Computed values

When silver (Ag) is calculated with GGA-PBEsol, the volume is 16.6 Å³ per atom. Experimentally, Ag (Fm-3m) has a volume of 17.06 Å³/atom (diffraction).
We ran SCAN on RhRu3 (Pm-3m) and found that its formation energy is 0.09 eV per atom.
When LiNa2Sb (P6_3mc) is calculated with GGA-PBEsol, the volume is 25.9 Å³ per atom.
We ran GGA-PBEsol on AgRu3 (I4/mmm) and found that its density is 12.16 g/cm³, its mean distance to the nearest neighbour is 2.670 Å, its lattice constant a is 3.776 Å, its lattice constant c is 7.876 Å and its mean distance from the Ru site to its 12 nearest neighbours is 2.709 Å.
When ordered Ga0.5In0.5P (P3m1) is calculated with PET-OMAD-S (machine-learned potential), the bulk modulus is 69 GPa.
When B1 strontium sulfide ((001) in-plane biaxial strain of +3.6%) is calculated with GGA-PBEsol, the hole mass (harmonic mean over directions) is 0.521 m_e, the shear modulus (Hill average) is 30.18 GPa, the Young's modulus (Hill average) is 72.40 GPa, the energy relative to the unstrained cell is 25.06 meV/atom and the mean in-plane stress, positive in tension is 3.841 GPa.
We ran GGA-PBEsol on ordered Ba0.75Sr0.25 (Fm-3m) and found that its bulk modulus is 10 GPa.
When NbTi2CN2 (I4/mmm) (same cell size and shape as Ti2HfCN2) is calculated with r²SCAN, the calculated band gap is 0.00 eV.
When rutile osmium dioxide (same cell size and shape as RhO2) is calculated with GGA-PBEsol, the density of states within about 0.2 eV of the Fermi level is 0.608 states/eV per atom.
We ran GGA-PBEsol on MoZrC2 (P-6m2) and found that its phonon-limited resistivity at 300 K is 29.0 μΩ cm.
We ran GGA-PBEsol on CsAu (Pm-3m) (at 4.5 GPa) and found that its volume is 29.8 Å³ per atom. Measurements on CsAu (Pm-3m) at ambient pressure find a volume of 38.60 Å³/atom (293 K, diffraction).
We ran GGA-PBEsol on discandium carbide (Sc2C) (R-3m) (same cell size and shape as Y2C) and found that its density of states within about 0.2 eV of the Fermi level is 1.270 states/eV per atom, its mean Fermi velocity is 1.917 10⁵ m/s, its Drude plasma energy (mean over directions) is 2.696 eV, its Drude plasma energy (in the basal plane) is 3.223 eV, its Drude plasma energy (along c) is 1.009 eV and its resistivity times mean free path, ρλ (mean over directions) is 15.77 10⁻¹⁶ Ω m².
When AlB2N2P (P3m1) (-3% biaxial strain in the (0001) plane, other dimensions held) is calculated with HSEsol (remark: doubtful: the gap is so narrow that the bands may be crossed or inverted), the calculated band gap is 0.12 eV.
When AgPN2 (I-42d) is calculated with r²SCAN, the hole mass (harmonic mean over directions) is 1.302 m_e.
When W2GeSi3 (P4mm) is calculated with PET-MAD-S 1.6 (machine-learned potential), the elastic constant C44 is 172.1 GPa, the Poisson's ratio (Hill average) is 0.163, the longitudinal speed of sound in a polycrystal is 6.258 km/s, the transverse speed of sound in a polycrystal is 3.972 km/s and the elastic Debye temperature is 542.8 K.
When cubic rhenium trioxide (Pm-3m) (ε_[110] = -2.25%, uniaxial) is calculated with r²SCAN, the mean Fermi velocity is 8.920 10⁵ m/s, the Drude plasma energy (mean over directions) is 5.909 eV, the resistivity times mean free path, ρλ (mean over directions) is 12.84 10⁻¹⁶ Ω m², the energy relative to the unstrained cell is 5.140 meV/atom and the uniaxial stress, positive in tension is -5.523 GPa. In the lab, unstrained ReO3 (Pm-3m) shows a plasma energy of 5.5 eV.
We ran WC on MgZn2Se3 (I-4m2) and found that its calculated smallest direct gap is 1.663 eV.
When TiAl (P-3m1) is calculated with GGA-PBEsol, the lattice constant a is 2.922 Å, the lattice constant c is 8.876 Å, the density is 3.788 g/cm³ and the mean distance to the nearest neighbour is 2.772 Å. When TiAl (P4/mmm) is measured, the density is 3.8 g/cm³.
We ran LDA on AlTiN2 (I-42d) and found that its density of states within about 0.2 eV of the Fermi level is 0.583 states/eV per atom.
We ran GGA-PBEsol on TiTaGe2 (P4mm) and found that its elastic constant C13 is 97.03 GPa, its elastic constant C33 is 360.3 GPa, its elastic constant C44 is 64.64 GPa, its Drude plasma energy (mean over directions) is 5.389 eV, its Drude plasma energy (in the basal plane) is 5.954 eV and its Drude plasma energy (along c) is 4.025 eV.
We ran optB88-vdW on TiZr2C3 (I4/mmm) and found that its density of states within about 0.2 eV of the Fermi level is 0.136 states/eV per atom.
When InCu2Ag (P-6m2) is calculated with PET-OMat-S (machine-learned potential) (remark: without LO-TO splitting), the highest zone-center phonon is 246 cm⁻¹.
We ran GGA-PBEsol on NiAs-type palladium monotelluride ((0001) in-plane biaxial strain of +0.75%) and found that its resistivity times mean free path, ρλ (in the basal plane) is 11.49 10⁻¹⁶ Ω m², its resistivity times mean free path, ρλ (along c) is 6.779 10⁻¹⁶ Ω m², its energy relative to the unstrained cell is 1.302 meV/atom and its mean in-plane stress, positive in tension is 1.358 GPa.
We ran LDA on zinc telluride (ZnTe) and found that its Poisson's ratio (Hill average) is 0.302, its longitudinal speed of sound in a polycrystal is 3.934 km/s, its transverse speed of sound in a polycrystal is 2.095 km/s and its elastic Debye temperature is 232.4 K. When ZnTe (F-43m) is measured, the Poisson's ratio is 0.3 (isotropic average of measured elastic constants), the longitudinal speed of sound is 3.8 km/s (298 K) and the Debye temperature is 223 K (zincblende, from elastic constants, low-temperature limit).